Calculated properties

At the DFT (r2SCAN) level, substitutional Bi on the Sn site in BeSnPAs (space group I212121) (1 of 10 replaced) shows an a-axis lattice constant of 5.527 Å, a unit cell dimension b of 5.528 Å, a length of lattice vector c of 11.11 Å, an average of the 4 shortest interatomic distances from the doping site of 2.728 Å and a relative variation of the volume per atom of 0.923 %.

According to DFT (r2SCAN), Pb3SeTe2 (space group Immm) has an a-axis lattice constant of 4.532 Å, a unit cell dimension b of 6.435 Å, a length of lattice vector c of 13.61 Å, a density of 7.998 g/cm3, an average nearest-neighbor distance of 3.164 Å and a shortest interatomic distance d_min of 3.106 Å.

According to DFT (r2SCAN), substitutional Nb on the Hf site in SrCaHf2O6 (space group Imm2) (1 of 6 replaced) has an a-axis lattice constant of 5.757 Å, a unit cell dimension b of 7.994 Å, a length of lattice vector c of 5.736 Å, an average of the 6 shortest interatomic distances from the doping site of 2.059 Å and a relative variation of the volume per atom of -0.538 %.

At the DFT (r2SCAN) level, substitutional Sb on the Ge site in Mg2Ir5B2Ge (space group P4/mbm) (1 of 4 replaced) shows an a-axis lattice constant of 9.454 Å, a length of lattice vector c of 2.937 Å, an average of the 8 shortest interatomic distances from the doping site of 2.641 Å and a relative variation of the volume per atom of 1.591 %.

At the DFT (r2SCAN) level, LaPt3Sn (space group P4mm) shows an a-axis lattice constant of 4.170 Å and a length of lattice vector c of 6.164 Å.

According to DFT (r2SCAN), substitutional Re on the Co site in Co3Si (space group P63/mmc) (1 of 18 replaced) (remark: doubtful: a missing or small moment may come from starting with too little spin, or none) has an a-axis lattice constant of 4.931 Å and a length of lattice vector c of 3.942 Å.

At the DFT (r2SCAN) level, Y10In3Sn3 (space group P-62m) shows an a-axis lattice constant of 8.965 Å and a length of lattice vector c of 6.694 Å.

At the DFT (r2SCAN) level, substitutional As on the Si site in CrB-type yttrium monosilicide (space group Cmcm) (1 of 16 replaced) shows an a-axis lattice constant of 4.270 Å, a unit cell dimension b of 10.58 Å, a length of lattice vector c of 3.857 Å, an average of the 2 shortest interatomic distances from the doping site of 2.739 Å and a relative variation of the volume per atom of 0.186 %.

According to r²SCAN+D3(BJ), substitutional Sn on the Al site in Mg2Al2Se5 (space group P-3m1) (1 of 8 replaced) has an a-axis lattice constant of 3.895 Å, a length of lattice vector c of 16.03 Å, an average of the 4 shortest interatomic distances from the doping site of 2.668 Å and a relative variation of the volume per atom of 2.105 %.

At the DFT (r2SCAN) level, an atomically thin sheet of PbZnTe2 shows an a-axis lattice constant of 4.344 Å and a vertical distance between the top and bottom atoms of 5.176 Å.

According to DFT (r2SCAN), substitutional Te on the Se site (site 2 of 2) in La4IrSe2S (space group P2/m) (1 of 8 replaced) has an a-axis lattice constant of 7.501 Å, a unit cell dimension b of 4.206 Å, a length of lattice vector c of 7.595 Å, an average of the 6 shortest interatomic distances from the doping site of 3.295 Å and a relative variation of the volume per atom of 1.255 %.

At the DFT (r2SCAN) level, CdSnAsSb (space group R3m) shows an a-axis lattice constant of 4.477 Å and a length of lattice vector c of 21.90 Å.

According to r²SCAN+rVV10, SnGeS3 (space group P21/c) has an a-axis lattice constant of 7.311 Å, a unit cell dimension b of 10.12 Å and a length of lattice vector c of 6.854 Å. In the lab, it shows b = 10.22, c = 6.873 Å (on the paper's own axes).

At the DFT (r2SCAN) level, substitutional Zn on the Pd site (next to 2 Cu, 3 In and 7 Pd) in Pd4CuIn (space group C2/m) (1 of 24 replaced) shows an a-axis lattice constant of 8.878 Å, a unit cell dimension b of 3.811 Å, a length of lattice vector c of 5.666 Å, an average of the 12 shortest interatomic distances from the doping site of 2.770 Å and a relative variation of the volume per atom of -0.100 %.

According to DFT (r2SCAN), Pt2Ni3CuAl6 (space group Cm) has an a-axis lattice constant of 12.52 Å, a unit cell dimension b of 4.167 Å and a length of lattice vector c of 7.238 Å.

At the rVV10 level, Cd substituting for Ga (site 3 of 8) in Ga8Te4Se3S (space group P1) (1 in 16) shows an a-axis lattice constant of 4.024 Å, a unit cell dimension b of 6.946 Å, a length of lattice vector c of 16.70 Å, an average of the 4 shortest interatomic distances from the doping site of 2.657 Å and a relative variation of the volume per atom of 0.075 %.

At the DFT (r2SCAN) level, substitutional Ti on the Sn site in yuanjiangite (AuSn) (12.5% Ti-doped) shows an a-axis lattice constant of 4.321 Å, a length of lattice vector c of 5.580 Å and a relative variation of the volume per atom of -2.050 %.

According to DFT (r2SCAN), substitutional Sn on the Mn site (site 1 of 2) in CoMn2TiO6 (space group R3) (1 of 8 replaced) has an a-axis lattice constant of 5.063 Å, an average of the 6 shortest interatomic distances from the doping site of 2.060 Å and a relative variation of the volume per atom of 2.644 %.

According to r²SCAN+D3(BJ), substitutional W on the Sc site in ScHCl (space group R-3m) (1 of 8 replaced) has an a-axis lattice constant of 3.393 Å, a length of lattice vector c of 26.67 Å, an average of the 4 shortest interatomic distances from the doping site of 1.919 Å and a relative variation of the volume per atom of -2.955 %.

According to r²SCAN+rVV10, Ni substituting for Cu in orthorhombic CuGeO3 (space group Pmma) (1 in 6) (remark: not the ground state) has an a-axis lattice constant of 8.147 Å, a unit cell dimension b of 2.949 Å, a length of lattice vector c of 4.788 Å, an average of the 4 shortest interatomic distances from the doping site of 1.972 Å and a relative variation of the volume per atom of -1.370 %.

At the DFT (r2SCAN) level, Na substituting for Ca in CaB2C2 (space group I4/mcm) (1 in 8) shows an a-axis lattice constant of 5.346 Å, a length of lattice vector c of 7.369 Å, an average of the 16 shortest interatomic distances from the doping site of 2.763 Å and a relative variation of the volume per atom of -0.287 %.

According to DFT (r2SCAN), Cd substituting for In in Ba3In2As4 (space group C2/m) (1 in 6) has an a-axis lattice constant of 15.06 Å, a unit cell dimension b of 4.435 Å, a length of lattice vector c of 10.18 Å, an average of the 4 shortest interatomic distances from the doping site of 2.798 Å and a relative variation of the volume per atom of -1.417 %.

According to DFT (PBEsol), Fe5Si (space group Cmmm) has an a-axis lattice constant of 2.787 Å, a unit cell dimension b of 11.79 Å and a length of lattice vector c of 3.883 Å.

According to DFT (r2SCAN), TaCu2Al (space group P4/mmm) has an a-axis lattice constant of 2.867 Å and a length of lattice vector c of 6.691 Å.